Simulation summary

[the Bethe-Salpeter equation for an X-ray absorption spectrum (on r2SCAN's bands)] Li5BiS4 [P2/m] (remark: at one of S's 2 sites): S K-edge XANES first-peak cross section (BSE) = 0.20 Mb
[isotropic Eliashberg theory in r2SCAN] Sc5Ge3 [P63/mcm]: T_c (iso. Eliashberg, r2SCAN) = 0.0 K
[r2SCAN+rVV10] Hg2Cd2ZnSe5 [C2], (10-1) surface: surface energy γ = 0.38 J m⁻²
[rev-vdW-DF2] PdTeCl2 [P-1]: volumetric mass density = 5.28 g/cm3, decomposition energy ΔE_d (compound minus competing phases) = -10 meV/atom
[HSE06] Sc2Zr2O7 [Fd-3m]: calculated minimum direct band gap = 3.36 eV
[r2SCAN+rVV10] Ca3(BO3)P [P6_3/mmc], (10-11) face: surface energy γ = 1.22 J m⁻²
[r2SCANh] TiGe2O6 [P42/mnm]: calculated minimum direct band gap = 2.93 eV, calculated band gap including spin-orbit coupling = 2.93 eV, volumetric mass density = 5.56 g/cm3, decomposition energy ΔE_d (compound minus competing phases) = 35 meV/atom
[r2SCAN] CaCu3Ga2 [P6/mmm], (21-32) face: surface energy γ = 1.14 J m⁻²
[r2SCAN] Cu2BeSnSe4 [I-4]: elastic shear modulus = 31 GPa, elastic modulus = 81 GPa
[r2SCAN0] CaLu2O4 [Pnma]: atomic volume = 13.1 A^3/atom; vs observed: volume 13.29 Å³/atom (diffraction)
[r2SCAN] Ag6SnWS8 [F-43m]: incompressibility = 40 GPa
[r2SCAN+rVV10] 1T-NbTe2 [P-3m1]: volumetric mass density = 7.09 g/cm3, decomposition energy ΔE_d (compound minus competing phases) = 33 meV/atom, E_coh = 4.44 eV atom⁻¹, electronic DOS g(E_F) = 0.57 per eV per atom; vs observed: NbTe2 (C2/m): density 7.6 g/cm³
[r2SCAN+rVV10] Ba7In3O2 [I4/mmm]: incompressibility = 31 GPa
[r2SCAN] LaY2OsSi2 [Pnma]: volumetric mass density = 6.56 g/cm3, decomposition energy ΔE_d (compound minus competing phases) = 88 meV/atom, E_coh = 5.59 eV atom⁻¹, electronic DOS g(E_F) = 0.61 per eV per atom
[Boltzmann equation in the hybrid HSE06] ordered ZnTe0.5S0.5 [Cm]: relative weight of the Wigner coherence term in κ_lat at 300 K (BTE with the HSE06 hybrid functional) = 0.92 %, max-to-min anisotropy ratio of the phonon thermal conductivity at 300 K from HSE06 BTE calculations = 1.25, LTC in the most thermally resistive direction at 300 K from the phonon Boltzmann equation at the HSE06 level = 9.17 W m-1 K-1, mean relative phonon linewidth at 300 K (HSE06) = 1.7 %, mean phonon thermal conductivity at 300 K from Boltzmann transport with the HSE06 hybrid functional = 10.34 W m-1 K-1
[Meep, on r2SCAN] Sc6ZnTe2 [P-62m], gap: HSE06: two-pitch best-focus delta of the mask = 6.8 nm, dense-line contrast of the mask = 96.0 %
[r2SCAN] monoclinic HfO2 [P21/c]: formation energy = -3.84 eV atom⁻¹; vs observed: formation enthalpy -1144.7 kJ/mol (monoclinic, 298 K)
[r2SCAN] YScO2 [R-3m]: elastic shear modulus = 57 GPa, elastic modulus = 148 GPa
[Boltzmann equation in r2SCAN, with Cr's mass set to 96] Mg3CrN4 [Pmn2_1], temperature: 300, mass of: Cr, mass: 96.0: coherence fraction κ_C/(κ_P + κ_C) at 300 K from r2SCAN BTE calculations with one element's mass modified = 1.20 %, four-phonon contribution to the total scattering rate of heat-carrying phonons at 300 K with one element's mass modified (BTE, r2SCAN) = 2.8 %, phonon mean free path at 50% cumulative lattice thermal conductivity at 300 K (BTE, r2SCAN, one element's mass changed) = 116.6 nm, a-axis lattice thermal conductivity κ_lat at 300 K with mass substitution on one element (r2SCAN, phonon BTE) = 30.40 W m-1 K-1, κ_L along b at 300 K (r2SCAN, phonon BTE, modified mass for one element) = 23.78 W m-1 K-1, lattice thermal conductivity along the c axis at 300 K (BTE, r2SCAN, one element's mass modified) = 30.89 W m-1 K-1
[r2SCAN] DyCd2 [P6/mmm]: electrical resistivity due to phonon scattering at 300 K in the direction of highest conductivity (r²SCAN plus any spin-orbit coupling correction) = 25.74 μΩ cm
[r2SCAN+rVV10] Pd2SnBi [Pmmn], (012) face: surface energy γ = 1.03 J m⁻²
[r2SCAN] Hf3InN [Pm-3m]: hyperbolic bandwidth = 0.00 eV, C* (CIE L*C*h) = 16, lightness in CIE L*a*b* colour space = 71.5, CIE a* = 1, CIE b* = -16, minimum ħω_p over polarizations = 2.42 eV
[HSE06] TlAgSe [Pnma]: calculated minimum direct band gap = 1.22 eV
[the Boltzmann equation for a metal (on r2SCAN's electron-phonon coupling, with PBEsol's spin-orbit correction)] MgHf3O [Cmcm]: electron mean free path λ at 300 K (r2SCAN, with any SOC correction) = 3.9 nm, resistivity due to electron-phonon scattering at 300 K = 50.82 μΩ cm, 300 K resistivity of 8-nm-wide square nanowires from r2SCAN, corrected for spin-orbit interaction where applicable = 42.4 μΩ cm, Drude relaxation time at 300 K (r2SCAN, with any spin-orbit correction) = 10.0 fs, resistivity anisotropy ρ_max/ρ_min (r2SCAN, with any spin-orbit correction) = 2.88, electrical resistivity due to phonon scattering at 300 K in the direction of highest conductivity (r²SCAN plus any spin-orbit coupling correction) = 32.66 μΩ cm